Computed values

| crystal | symmetry | case | experimental value | theory | result |
|---|---|---|---|---|---|
| Rb2TeS2 | Imm2 | - | - | r²SCAN+rVV10 | net magnetic moment μ 0.0 μB/atom |
| HgCs2I4 | P2_1/m, monoclinic | - | HgCs2I4 (P21): volume 50.80 Å³/atom (diffraction) | r2SCAN | volume 50 Å³/atom |
| Na3RhH4 | I4/mmm | - | - | r2SCAN | volumetric mass density 3.07 g/cm3; ΔE vs. competing phases 21 meV atom⁻¹; atomization energy per atom 2.58 eV/atom |
| Ba3Ge4Se | P-43m | - | - | HSE06 | computed smallest direct band-gap energy Eg,dir 1.60 eV |
| AlCsSbCl7 | Cc, monoclinic | - | - | PBE | volume 39 Å³/atom |
| YAu2 | Imma | - | YAu2 (I4/mmm): formation enthalpy -253.8 kJ/mol (high-temperature direct synthesis calorimetry) | r2SCAN | ΔHf -0.8 eV/atom |
| NiCaO3 | Pnma, orthorhombic | no spin | - | r²SCAN+U | volumetric mass density 4.84 g/cm3 |
| Na2O2·2H2O | C2/m, monoclinic | - | - | r²SCAN+rVV10 | computed smallest direct band-gap energy Eg,dir 3.91 eV |
| TiAl2 | P4/nmm | - | TiAl2 (I41/amd): density 3.512 g/cm³ (X-ray density) | r2SCAN | volumetric mass density 3.58 g/cm3; ΔE vs. competing phases 17 meV atom⁻¹; atomization energy per atom 4.41 eV/atom; D(EF) 0.36 per eV per atom |
| ZrTlSe2 | P6_3/mmc, hexagonal | no spin | - | r2SCAN | modulus of elasticity in shear 18 GPa; E 49 GPa |
| CuFeCr4S8 | F-43m | element: Fe | - | r²SCAN+U+V (U and V by linear response) | highest r2SCAN+U+V on-site magnetic moment 3.85 μ_B |
| SnPbMgSr3 | Pmc2_1, orthorhombic | - | - | HSE06 | computed smallest direct band-gap energy Eg,dir 0.30 eV; ΔE vs. competing phases 32 meV atom⁻¹ |
| Tl2TeI2Cl4 | I4/m | - | - | r2SCAN | computed smallest direct band-gap energy Eg,dir 2.44 eV |
| Ca(OH)Cl | P63mc | - | - | r²SCAN+rVV10 | ΔHf -2.4 eV/atom |
| RuCrBr6 | R3, rhombohedral | - | - | r²SCAN+U+rVV10 | ΔE vs. competing phases 8 meV atom⁻¹ |
| SnPdBa | P4/nmm, tetragonal | - | - | r2SCAN | ΔHf -0.7 eV/atom |